DFT results

According to DFT-HSE06, tetragonal InGa₂ (I4₁/amd) has a calculated band gap of 0.00 eV. At the MACE-MPA-0 (machine-learned potential) level, orthorhombic ZrMn₂B₄ (Imm2) (remark: doubtful: it relaxed to a cell whose proportions differ from the given one's by over 8%) shows a transverse speed of sound in a polycrystal of 4.726 km/s and an elastic Debye temperature of 746.5 K. According to PET-OMat-S (machine-learned potential), hcp Fe (P6₃/mmc) has a lowest optical phonon at the zone centre (negative if imaginary) of 253.9 cm⁻¹. At the RPA@r2SCAN level, SrAg2Te2 (P-3m1) shows a formation energy of -0.86 eV per atom. At the DFT-HSE06 level, monoclinic Ba₂BiNbO₆ (C2/m) (ε_[001] = +1.6%, uniaxial) shows a calculated smallest direct gap of 3.047 eV. Experiment gives Ba2BiNbO6 (double perovskite, R-3) a smallest direct gap of 3.24 eV (film, UV-vis transmission and reflection). At the DFT-HSE06 level, triclinic AgBi₃S₆ (P1̄) shows a formation energy of -0.14 eV per atom. At the DFT-PBEsol level, GaAl5N5P (P3m1) (+3% biaxial strain in the (0001) plane) shows a calculated band gap of 0.00 eV. According to DFT-r2SCAN, GeInF5 (C2/c) (remark: without LO-TO splitting) has a highest zone-center phonon frequency of 560 cm⁻¹. According to DFT-PBEsol, LaAgMoWO8 (I-4) (remark: doubtful) has a mean electron effective mass of 1.89 electron masses. According to optPBE-vdW, cubic ZrNbV₄ (F4̄3m) (ε_[111] = +1%, uniaxial) has a calculated band gap of 0.00 eV. According to DFT-HSE06, BaAuAgSn2 (F222) has a calculated band gap of 0.00 eV. At the DFT-r2SCAN level, rhombohedral Fr₄ZnAs₂ (R3̄m) shows a lowest optical phonon at the zone centre (negative if imaginary) of 24.10 cm⁻¹. At the DFT-PBEsol level, cubic TaCr (Pm3̄m) shows a bulk modulus of 238 GPa. At the DFT-PBEsol level, NaCl-type GaTe shows a calculated band gap of 0.00 eV. Experimentally, GaTe (C2/m) has a band gap of 1.66 eV (298 K). According to DFT-r2SCAN, CrRh2 (C2/m) has a volume of 13.6 Å³ per atom. At the DFT-HSE06 level, OsB (P-6m2) shows a volume of 10.2 Å³ per atom. At the DFT-HSE06 level, Pb2Sn2MgTe5 (R3m) shows a volume of 31.9 Å³ per atom. According to WC, orthorhombic K₂Li₄BiAs (Pmm2) (remark: doubtful: it includes the strain energy of another functional's geometry) has an energy of mixing from KLi2As and KLi2Bi in the Pmmn structure of 11.03 meV/atom. At the MS-PBEl level, BaCu4Sb2 (Cmmm) shows a formation energy of -0.26 eV per atom. According to MACE-MPA-0 (machine-learned potential), tetragonal NbPt₆Sn (P4/mmm) has a shear modulus (Hill average) of 60.44 GPa, a Young's modulus (Hill average) of 165.5 GPa, an elastic constant C11 of 301.5 GPa, an elastic constant C12 of 175.6 GPa, an elastic constant C13 of 169.8 GPa and an elastic constant C33 of 271.8 GPa. At the DFT (LDA) level, V2WMo (Fm-3m) (at 3 GPa) shows a lowest optical phonon at the zone centre (negative if imaginary) of 201.8 cm⁻¹. At the MACE-MPA-0+D3(BJ) (machine-learned potential) level, CsSnGaCl6 (P312) shows a shear modulus (Hill average) of 2.41 GPa, a Young's modulus (Hill average) of 6.88 GPa, an elastic constant C11 of 25.42 GPa, an elastic constant C12 of 23.15 GPa, an elastic constant C13 of 12.35 GPa and an elastic constant C33 of 15.53 GPa. At the MS0 level, rhombohedral Al₅P₃Sb₂ (R3m) shows a calculated smallest direct gap of 1.305 eV. According to SevenNet-l3i5 (machine-learned potential), tetragonal K₅AgO₂S (P4/mmm) (remark: without LO-TO splitting) has a highest zone-center phonon frequency of 527 cm⁻¹.